PET-OMat-S (machine-learned potential) predicts that NaAg4Sb2 (R-3m) (uniaxial [1-100] strain of +1.5%) has an energy relative to the unstrained cell of 0.431 meV/atom and a uniaxial stress, positive in tension of 0.416 GPa. PBEsol gives iron orthoniobate (Cmmm) (ferromagnetic) a volume of 11.0 Å³ per atom. In experiments on FeNbO4 (P2/c), the volume is 10.82 Å³/atom (diffraction). PET-OMAD-S (machine-learned potential) gives CuAl2-type Zr2Rh a volume of 19.2 Å³ per atom. PBE gives Co2NiSi2 (P-4c2) a lattice constant a of 5.217 Å and a lattice constant c of 8.859 Å. PBEsol gives MnFe2Co4Ni5 (Pmmm) (uniaxial [001] strain of +1.2%) a longest distance from Fe to its first shell of neighbours of 2.472 Å and a mean transverse strain of -0.411 %. MACE-MPA-0 (machine-learned potential) gives Fe6PtNi (P-6m2) a formation energy of 0.01 eV per atom. PBE gives AlBP2 (P3m1) a hole mass (harmonic mean over directions) of 0.434 m_e. Stillinger-Weber (force field) predicts that ordered Cd0.5Hg0.5Se0.5Te0.5 (R3m) has a volume of 30.7 Å³ per atom. PBEsol gives Co3Cu (P-3m1) (+1.5% biaxial strain in the (11-20) plane) a lattice constant a of 2.485 Å, a lattice constant c of 16.35 Å, a density of 9.251 g/cm³, a mean distance to the nearest neighbour of 2.429 Å, a shortest distance from Co to its first shell of neighbours of 2.421 Å and a longest distance from Co to its first shell of neighbours of 2.562 Å. PBEsol predicts that chromium monosulfide (P6_3/mmc) (remark: not the ground state) has a density of states within about 0.2 eV of the Fermi level of 0.782 states/eV per atom, a mean Fermi velocity of 3.138 10⁵ m/s, a spin polarisation near the Fermi level of 2.53 % and a largest spin moment on one atom of 2.235 μB. Experiment gives CrS (monoclinic, C2/c) an ordered moment of 3.4 μB (for Cr, neutron diffraction). PBEsol predicts that NbTiSiGe (Pmmm) (same cell size and shape as ZrTiSiGe) (remark: doubtful) has a mean Fermi velocity of 4.211 10⁵ m/s. TPSS gives Mn3AlC (Pm-3m) a density of states within about 0.2 eV of the Fermi level of 1.024 states/eV per atom, a spin polarisation near the Fermi level of -44.87 % and a largest spin moment on one atom of 2.249 μB. In experiments on it, the ordered moment is 1.25 μB (perovskite type, for Mn). PET-MAD-S 1.6 (machine-learned potential) gives RuCo3Si8 (R-3m) (at 4 GPa) a volume of 12.8 Å³ per atom. PBE predicts that HfTaN2 (P-6m2) has a lowest optical phonon at the zone centre (negative if imaginary) of 113.9 cm⁻¹. PBE gives NbIr2 (P6422) (at 4.5 GPa) a volume of 15.6 Å³ per atom. TPSS predicts that HfTaC2 (R-3m) (-1.5% (0001) biaxial strain) has a volume of 11.5 Å³ per atom. PBE predicts that a 2D sheet of germanium monosulfide has a mean in-plane Young's modulus of the sheet of 18.18 N/m. PBEsol predicts that hexagonal Laves phase ZrOs2 has a density of states within about 0.4 eV of the Fermi level of 0.889 states/eV per atom. HSE06@PBE gives Al4Se3S (P3m1) a calculated smallest direct gap of 3.059 eV. PBEsol predicts that GeC3O8 (C2) (+3% (001) biaxial strain) has a calculated smallest direct gap of 3.929 eV. HSE06@PBE gives Cs2AgTaS4 (Fddd) a calculated band gap of 3.67 eV. PW91 predicts that MgZn2O3 (P6_3mc) (at 12 GPa) has a hole mass (harmonic mean over directions) of 0.739 m_e. r2SCAN gives ZrV5CN5 (P3m1) (+2% (0001) biaxial strain) a strain normal to the (0001) plane of -0.888 %. PBE predicts that Ba2VRuO6 (P4/mmm) has a formation energy of -2.21 eV per atom. PBEsol predicts that ordered TaW0.5Mo0.5C2 (Amm2) (+3% (010) biaxial strain) has a volume of 11.3 Å³ per atom. PBE gives rock-salt InN (Fm-3m) a lattice constant a of 4.708 Å, a density of 8.198 g/cm³, a mean distance to the nearest neighbour of 2.354 Å, a shortest distance from In to its first shell of neighbours of 2.354 Å and a longest distance from In to its first shell of neighbours of 2.354 Å. In experiments on InN (P63mc), the density is 6.88 g/cm³. SCAN gives Ba2TiVO6 (P4/mmm) a net magnetic moment of 0.10 μB per atom. PBE predicts that niobium phosphide (Fm-3m) (remark: doubtful) has a density of states within about 0.2 eV of the Fermi level of 0.751 states/eV per atom and a mean Fermi velocity of 6.690 10⁵ m/s. PBEsol predicts that Fe2Pd (P-3m1) (same cell size and shape as Fe2Ni) has a calculated band gap of 0.00 eV. PBE gives ordered In0.2Ga0.6Al0.2P (Imm2) a hole mass (harmonic mean over directions) of 0.234 m_e. PBE predicts that cubic double perovskite barium yttrium tantalate (uniaxial [110] strain of -2%) has a density of 6.960 g/cm³, a mean distance to the nearest neighbour of 2.217 Å, a shortest distance from O to its first shell of neighbours of 2.002 Å, a longest distance from O to its first shell of neighbours of 2.254 Å and a mean transverse strain of 0.575 %. PBEsol gives LaRh3B2 (P6/mmm) a formation energy of -0.70 eV per atom.